Simulation summary

BaMgGe (P4/nmm, #129) was studied in DFT (r2SCAN), where its volume per atom equals 29 Å³/atom. Measurements on it find a volume of 28.42 Å³/atom (diffraction).
AsTeS (P-1) was studied in optB86b-vdW, where its volume per atom equals 27 Å³/atom.
Ag2CdSnTe2Se2 (Fmm2, #42) was studied in HSEsol, where its volume per atom equals 30 Å³/atom.
Within r²SCAN+rVV10, AgTiVO5 (Cc, #9) is found to have a volume per atom of 13 Å³/atom.
Within DFT (r2SCAN), Co2Hf2NbN5 (P21/m) is found to have a volume per atom of 11 Å³/atom.
BaHfTe2 (Cmcm, #63) was studied in DFT (r2SCAN), where its volume per atom equals 36 Å³/atom.
Sr2Fe2AsO3 (P4/nmm, #129) was studied in DFT (r2SCAN), where its volume per atom equals 15 Å³/atom.
Within DFT (r2SCAN), ScAlTiO5 (Pnma) is found to have a volume per atom of 11 Å³/atom.